Computed values

Crystal; Symmetry; System; Functional; Result; lab value
GaSnBi; -; (110) slab, ca. 12 Å thick; vdW-DF; computed band gap 0.00 eV; -
rhombohedral Bi2Se3; R-3m; Gd substituting for Bi, 1 in 14; HISS; "computed maximum gap around the Fermi energy 1.166 eV; computed gap between the highest occupied and lowest unoccupied levels 1.166 eV; net spin magnetic moment per cell 7 μB; largest atomic spin magnetic moment 7.045 μB"; undoped Bi2Se3 (rhombohedral alpha, R-3m): band gap = 0.35 eV